Simulation summary

Crystal  Space group  System  Functional  Remark  Calculated E_gap [eV]  experiment
In2BiSb3Te2  #1  -  r2SCAN-L  -  0.0  -
BaAgSb  #187  -  SCAN  -  0.0  -
Hf3Ta3Sn2  #155  -  r2SCAN+D3(BJ)+SOC  -  0.0  -
NaRhO2  R3m  -  LDA (VWN)  -  1.1  NaRhO2 (R-3m): band gap = 1.8 eV (298 K, UV-vis diffuse reflectance)
BeZn3Se4  #215  -  DFT-HSE06  -  3.0  -
Cs2MgI2Cl2  #139  -  DD-PBE0+SOC  -  5.4  -
CsBrF2  #58  P = 6 GPa  DD-r2SCANH  -  7.0  -
CaNi2AgZn2  #164  with the lattice vectors of CaAu2AgZn2  DFT-r2SCAN  -  0.0  -
NaGaSi  #194  -  DFT-HSE06  -  0.7  -
Hg2Sn2Bi3As  #5  -  DFT-r2SCAN  -  0.0  -
Hf4AsGaN2  P-6m2  on the lattice of Hf4AuGaN2  HISS+SOC  -  0.0  -
VInAsF6  P3  on the lattice of VInSbF6  DFT-HSE06  doubtful: it relaxed to a cell whose proportions differ from the given one's by over 8%  3.3  -
ZrTaGa  P4/nmm  -  WC  -  0.0  -
InAl2N3  P-3m1  +3% uniaxial strain along [1-100]  AM05  -  2.3  -
RbCdP  #194  with the lattice vectors of KCdP  r2SCAN50  -  3.5  -
SnBr2  C2/m  -  RS-DDH+SOC  -  2.6  SnBr2 (Pnma): band gap = 3.4 eV